DFT results

the Fe-Pt-Pd-Ni compound Fe6PtPdNi4 (P4mm) was studied in DFT (LDA) (remark: doubtful: it includes the strain energy of another functional's geometry), where its ΔH_f equals 0.0 eV per atom.

Within PET-OMat-S (machine-learned potential), the Ir-Ni-Cu-Ag compound IrNi6Cu3Ag2 (Immm) is found to have a transverse wave speed c_T in a polycrystalline solid of 2.319 km s⁻¹ and an elastic Debye temperature θ_D of 334.2 K.

the nickel silicide Ni5Si (Pmmn) was studied in WC, where its electronic DOS in a window of about ±0.4 eV centered on the Fermi energy equals 1.252 states/eV per atom, its spin polarisation of the electronic states near the Fermi level equals -7.42 % and its maximum site-projected spin moment equals 0.095 Bohr magnetons.

Within TM, the scandium silver rhodium germanide Sc3Ag2RhGe3 (Amm2) (remark: doubtful: it includes the strain energy of another functional's geometry) is found to have a ΔH_f of -0.7 eV per atom.

Within DFT-r2SCAN, a film with its surfaces parallel to the (001) planes of Au-Cu compound Au5Cu4 (thickness ~7 Å, Ag replacing the outermost Au atoms) is found to have a work function Φ of 4.2 eV.

As measured, undoped Hg4BiS2Cl5 (P21) has a band gap of 2.52 eV (powder, diffuse reflectance). A zinc-on-mercury substitution (Zn_Hg) (site 2 of 4) in Hg4BiS2Cl5 (P2_1) (1-in-8 replacement) was studied in HLE17, where its computed largest spacing between adjacent energy levels near the Fermi level equals 2.603 eV and its computed HOMO-LUMO gap equals 2.603 eV.

Within DFT-r2SCAN, the (11-20) face of barium zinc antimonide BaZn2Sb2 (P-3m1) (4.5 Å slab) is found to have a mean distance to the closest neighbouring atom of 2.790 Å, a slab thickness d between the centres of the outermost atoms of 2.535 Å and a smallest interatomic separation of 2.623 Å.

the Mg-Sn compound Mg5Sn2 (Ibam) was studied in PET-OMat-S (machine-learned potential) (remark: without LO-TO splitting), where its highest phonon wavenumber at q = 0 (without LO–TO splitting) equals 258 cm-1.

Cd6TeSe5 (P1) was studied in DFT-HSE06 (remark: doubtful: it includes the strain energy of another functional's geometry), where its excess enthalpy over a mechanical mixture of P3121 CdTe and P3121 CdSe equals 8.934 meV per atom.

BaPd2AsBi (Fmmm) was studied in DFT-r2SCAN, where its electronic DOS in a window of about ±0.4 eV centered on the Fermi energy equals 0.422 states/eV per atom.

alpha-uranyl oxide(10-10) (P-3m1) (13.0 Å slab) was studied in DFT-HSE06, where its specific surface energy equals 0.6 J/m².

Within r2SCAN+SOC, the (010) face of copper germanium telluride (Cu2GeTe3) (Imm2) (6.3 Å slab) is found to have a work function Φ of 4.8 eV.

Within DFT-PBEsol, the (11-20) surface of AlB3N4 (R3m) (4.0 Å film) is found to have a computed bandgap of 0.7 eV.

Within DFT-PBEsol, GaAl3As2Sb2(11-20) (P3m1) (6.3 Å slab) is found to have a valence band maximum below the vacuum level of 5.1 eV.

N substituting for O (site 2 of 4) in Na2BSO4F3 (P-1) (12.5% N) was studied in TASK, where its net spin magnetization integrated over the cell equals 1 Bohr magnetons and its maximum site-projected spin moment equals 0.595 Bohr magnetons.

A cadmium-on-indium substitution (Cd_In) (site 2 of 2) in potassium yttrium indium chloride KYIn2Cl6 (R3) (1-in-6 replacement) was studied in DFT-r2SCAN, where its net spin magnetization integrated over the cell equals 1 Bohr magnetons and its maximum site-projected spin moment equals 0.488 Bohr magnetons.